With r2SCAN+rVV10, we obtain for C₁₈H₁₈Cl₂N₂O₂ (P-1, No. 2) ((010) plane strained biaxially by -1%) a theoretical smallest direct gap of 3.068 eV. Calculations on C6H18N8O6S2 (P-1) (-3.6% biaxial strain in the (001) plane, other dimensions held) with HSE06+D3 yield a theoretical smallest direct gap of 4.151 eV, an energy relative to the unstrained cell of 5.339 meV/atom and a mean in-plane stress, positive in tension of -2.280 GPa. Calculations on HfRuBr₆ (P-31m, No. 162) (at the lattice parameters of HfRuI₆) with DFT (r2SCAN) yield a theoretical smallest direct gap of 1.858 eV. With hybrid DFT (HSE06), we obtain for In2Al4As3Sb3 (P3m1) a theoretical smallest direct gap of 0.435 eV. With hybrid DFT (HSE06), we obtain for Ba₅Bi₄ (Cmce, No. 64) a theoretical smallest direct gap of 0.864 eV. Calculations on ZrSeTe (I2₁2₁2₁, No. 24) (uniaxial [010] strain of +1%) with GW (G₀W₀@HSE06) yield a theoretical smallest direct gap of 2.691 eV and a median energy of the optical transitions of 5.076 eV. With DFT (r2SCAN), we obtain for MgCdS₂ (P3m1, No. 156) (at the lattice parameters of MgZnS₂) a theoretical smallest direct gap of 2.866 eV. Calculations on rhombohedral S (R-3) (at 8 GPa) with DFT (r2SCAN) yield a theoretical smallest direct gap of 1.908 eV. With HISS+SOC, we obtain for BiAsTe₃ (R3m, No. 160) a theoretical smallest direct gap of 0.198 eV. Calculations on Sr₃PbTi₂O₉ (P-3m1, No. 164) (at the lattice parameters of Sr₃PbSn₂O₉) with hybrid DFT (HSE06) yield a theoretical smallest direct gap of 3.372 eV and a median energy of the optical transitions of 7.438 eV. With GW (G₀W₀@r2SCAN), we obtain for ZnHgSSe (P3m1) (-4.5% biaxial strain in the (10-10) plane, other dimensions held) a theoretical smallest direct gap of 1.416 eV. With mTASK, we obtain for gahnite (ZnAl₂O₄) ((111) plane strained biaxially by +1.2%) a theoretical smallest direct gap of 5.844 eV. Calculations on Sc₂Ga₂SnO₈ (C2/m, No. 12) with DFT (r2SCAN) yield a theoretical smallest direct gap of 4.032 eV. With HISS, we obtain for MgZnSn₂Sb₄ (I-4, No. 82) a theoretical smallest direct gap of 1.057 eV. Calculations on C₂H₆Br₂SSe (P2₁/c, No. 14) (at p = 0.5 GPa) with HSE06+D3(BJ) yield a theoretical smallest direct gap of 3.405 eV. With M08-SO, we obtain for HfSn2PtSe8 (P2/m) a theoretical smallest direct gap of 2.823 eV. Calculations on SnSi₄O₉ (C2, No. 5) with hybrid DFT (HSE06) yield a theoretical smallest direct gap of 4.567 eV and a hole mass (harmonic mean over directions) of 2.741 m_e. With mTASK, we obtain for C₆H₁₀Cl₄N₄Ni (P-1, No. 2) (at the lattice parameters of C₆H₁₀Cl₄N₄Pt) a theoretical smallest direct gap of 1.624 eV. Calculations on chalcopyrite MgSiAs₂ (I-42d, No. 122) ((100) plane strained biaxially by -4.5%) with SCAN yield a theoretical smallest direct gap of 1.171 eV. Experiment gives unstrained MgSiAs2 (I-42d) an optical gap of 1.83 eV (at an unstated temperature). Calculations on 3R-CuInO₂ with hybrid DFT (HSE06) yield a theoretical smallest direct gap of 2.638 eV. Calculations on CdZnTe₂ (P-4m2, No. 115) (uniaxial [110] strain of +3%) with AM05 yield a theoretical smallest direct gap of 0.814 eV. With hybrid DFT (HSE06), we obtain for Mg₂Ta₂O₇ (C2/m, No. 12) a theoretical smallest direct gap of 5.717 eV and a hole mass (harmonic mean over directions) of 1.530 m_e. With hybrid DFT (HSE06), we obtain for In₂Al₃AsSb₄ (R3m, No. 160) (at the lattice parameters of In₂Ga₃AsSb₄) a theoretical smallest direct gap of 0.558 eV. With DFT (r2SCAN), we obtain for La₄H₁₁F (Cm, No. 8) a theoretical smallest direct gap of 2.607 eV. With SCAN0, we obtain for C₁₆H₁₂N₈Te₂ (P-1, No. 2) a theoretical smallest direct gap of 3.659 eV. With r2SCAN+D3(BJ), we obtain for C₆HF₅O (Cc, No. 9) a theoretical smallest direct gap of 3.323 eV. With DFT-LDA, we obtain for GaNbF₈ (Cmmm, No. 65) a theoretical smallest direct gap of 3.622 eV. Calculations on Cu₂TiSe₂Te (Imm2, No. 44) ((001) plane strained biaxially by +1.5%) with r2SCANh yield a theoretical smallest direct gap of 1.357 eV. With HSEsol, we obtain for a two-dimensional crystal of Sn₂HfS₆ (at the lattice parameters of Sn₂PtS₆) a theoretical smallest direct gap of 2.369 eV. With SCAN, we obtain for Sb₃N₅ (C2/c, No. 15) a theoretical smallest direct gap of 0.289 eV. With HSE06+D3, we obtain for GeS2 (P42/nmc) (+3% uniaxial strain along [001], other dimensions held) a theoretical smallest direct gap of 2.676 eV. With evGW0@PBEsol, we obtain for CsBiSe2 (R3m) a theoretical smallest direct gap of 2.032 eV.